{"formula": "inverse spinel MgIn2S4", "sg": "Imma", "measured": "MgIn2S4 (Fd-3m): volume = 21.80 Å³/atom (diffraction)", "xc": "rVV10", "volume per atom [Å^3/atom]": 23.0}
{"formula": "Sr3Cr2O8", "sg": "R-3m", "measured": "volume = 13.89 Å³/atom (diffraction)", "xc": "B3LYP", "volume per atom [Å^3/atom]": 14.3}
{"formula": "CaCu5-type LaNi5", "xc": "r2SCAN0", "local spin moment on Ni [Bohr magnetons]": 0.94}
{"formula": "LiAlSi2O6", "sg": "C2/c", "measured": "bulk modulus = 145 GPa (resonant ultrasound spectroscopy)", "xc": "r2SCAN+D4", "B_0 [GPa]": 150}
{"formula": "zircon-type TbVO4", "measured": "volume = 13.58 Å³/atom (diffraction)", "xc": "r2SCAN+rVV10", "volume per atom [Å^3/atom]": 13.3}
{"formula": "RbCuZrS3", "sg": "Cmcm", "case": "on the r2SCAN structure", "measured": "band gap = 1.44 eV (diffuse reflectance)", "xc": "PBE0", "theoretical direct band gap [eV]": 2.19}
{"formula": "β-Bi2Mo2O9", "xc": "revPBE+D3", "remark": "D3 may have made this false; the highest of several in any direction", "LO phonon frequency at Γ [cm^-1]": 903}
{"formula": "α-MoO3", "sg": "Pnma", "measured": "volume = 12.68 Å³/atom (diffraction)", "xc": "HSE06", "remark": "it relaxed far from the starting structure", "volume per atom [Å^3/atom]": 14.6}